Calculated properties

| compound | symmetry | method | average volume per atom [Å^3/atom] | expt. |
|---|---|---|---|---|
| orthorhombic NbV2S | Cmcm, orthorhombic | r2SCAN | 14 | - |
| TeF6 | Pnma | r2SCAN+rVV10 | 14 | - |
| huntite-type lanthanum scandium borate | - | r2SCAN | 11 | LaSc3(BO3)4 (Cc): volume = 11.10 Å³/atom (diffraction) |
| Cr5(PO4)4 | P-1 | r2SCAN+U | 12 | - |
| triclinic NbSb3O7 | P-1, triclinic | r2SCAN+rVV10 | 16 | - |
| cubic zinc telluride (ZnTe) | F-43m, cubic | r2SCAN | 29 | volume = 28.22 Å³/atom (diffraction) |
| monoclinic La6P5 | C2/m, monoclinic | r2SCAN | 30 | - |
| orthorhombic Ca3Mo2O7 | Cmc21, orthorhombic | r2SCAN | 13 | - |
| orthorhombic LaI2Br | Cmc21, orthorhombic | HSE06+D3 | 34 | - |
| stannite-type Cu2CdSiTe4 | - | HSE06 | 28 | - |
| rhombohedral Ti5Al2CN2 | R-3m, rhombohedral | rev-vdW-DF2 | 13 | - |
| monoclinic sulfur hexafluoride | - | r2SCAN+rVV10 | 12 | volume = 12.64 Å³/atom (diffraction) |
| monoclinic Sr2DyMoO6 | P21/c, monoclinic | HSE06 | 14 | - |
| trigonal magnesium orthosilicate (Mg2SiO4) | P-3m1, trigonal | r2SCAN | 10 | Mg2SiO4 (Pnma): volume = 10.31 Å³/atom (77 K, diffraction) |
| tetragonal KLiZnS2 | I-4m2, tetragonal | r2SCAN+rVV10 | 20 | - |
| monoclinic PtSnO4 | P2/m, monoclinic | r2SCAN | 11 | - |
| ZrTi2Bi | Cmcm | r2SCAN | 21 | - |
| cubic NiSbAs | P213, cubic | r2SCAN+rVV10 | 18 | - |
| tetragonal PrNi2Sn2 | I4/mmm, tetragonal | r2SCAN | 20 | - |
| AgS2 | Pa-3 | r2SCAN | 20 | - |
| orthorhombic silver aluminum telluride (AgAlTe2) | Ibam, orthorhombic | r2SCAN+rVV10 | 29 | AgAlTe2 (I-42d): volume = 29.31 Å³/atom (diffraction) |
| orthorhombic Er2Ru3Si5 | Ibam, orthorhombic | r2SCAN | 16 | - |
| monoclinic Sc2Mo | C2/m, monoclinic | r2SCAN | 21 | - |
| tetragonal Er4UC4 | I4/m, tetragonal | r2SCAN | 17 | - |